When InP (F-43m) is measured, the highest zone-centre phonon is 304 cm⁻¹ (at room temperature, by Raman scattering, on a single crystal). zinc-blende indium monophosphide (F4̄3m) (+2.4% biaxial strain parallel to (001)) was studied in SevenNet-l3i5+D3(BJ) (machine-learned potential) (remark: without LO-TO splitting), where its highest phonon wavenumber at q = 0 (without LO–TO splitting) equals 331 1/cm.
Within PBE, BaMgSe₂ (R3̄m) (remark: without LO-TO splitting) is found to have a highest phonon wavenumber at q = 0 (without LO–TO splitting) of 227 1/cm.
calcium carbonate (Ama2) (+2% biaxial strain parallel to (001)) was studied in PBE (remark: doubtful), where its harmonic mean of the directional hole effective masses equals 2.994 m_e.
Within PBE+D3(BJ), AlCu₂InO₄ (P3̄m1) (-1% axial strain in the [0001] direction) is found to have a calculated Eg of 0.65 eV.